Calculated properties

formula  space group  case  observed  functional  cell volume per atom [Å^3/atom]
orthorhombic Ni3Ta  -  uniaxially strained by +1% along [001]  unstrained Ni3Ta (Pmmn): volume = 12.34 Å³/atom (diffraction)  EAM (force field)  12.0
InBNP  P3m1  -  -  r²SCAN+rVV10  14.8
Cd2AsCl  R3m  at 2 GPa  -  MACE-MPA-0 (machine-learned potential)  29.3
ordered SnS0.5Se0.5  R-3m  -  -  DFT-PBEsol  25.0